Computed values

Crystal; Symmetry; Case; Functional; Result; experiment
alpha-TeO2; -; under uniaxial strain of -3.6% in the [110] direction; GGA-PBEsol; "lowest optical phonon frequency at Γ (imaginary shown as negative) 53.15 cm⁻¹; mean high-frequency relative permittivity 6.268; static refractive index n(0) averaged over directions 2.503"; "unstrained TeO2 (P41212): refractive index 2.26 (at 633 nm); unstrained TeO2 (alpha, tetragonal paratellurite, P41212): electronic permittivity 5.38 (single crystal, along c, 300 K, FT-IR reflectance)"
Al7P4As3; Cm; -; PET-OMAD-S (machine-learned potential); lowest optical phonon frequency at Γ (imaginary shown as negative) 74.05 cm⁻¹; -
Ge7Si; P3m1; +1% (0001) biaxial strain; Tersoff (force field); lowest optical phonon frequency at Γ (imaginary shown as negative) 73.21 cm⁻¹; -
Sr6GaP5; P63/mcm; -; PET-OMAD-S (machine-learned potential); lowest optical phonon frequency at Γ (imaginary shown as negative) 50.34 cm⁻¹; -
InLiO; P4/mmm; +0.5% biaxial strain in the (001) plane; MACE-MPA-0 (machine-learned potential); lowest optical phonon frequency at Γ (imaginary shown as negative) 82.29 cm⁻¹; -
SnMgNa2; P63/mmc; +3% (0001) biaxial strain; PET-OMat-S (machine-learned potential); lowest optical phonon frequency at Γ (imaginary shown as negative) 44.26 cm⁻¹; -
Al2B4N3P3; Amm2; -; PET-OMAD-S+D3(BJ) (machine-learned potential); lowest optical phonon frequency at Γ (imaginary shown as negative) -228.0 cm⁻¹; -
BiTlSe2; R-3m; +2% equibiaxial strain in (0001), other strain components zero; SevenNet-l3i5 (machine-learned potential); lowest optical phonon frequency at Γ (imaginary shown as negative) 34.11 cm⁻¹; -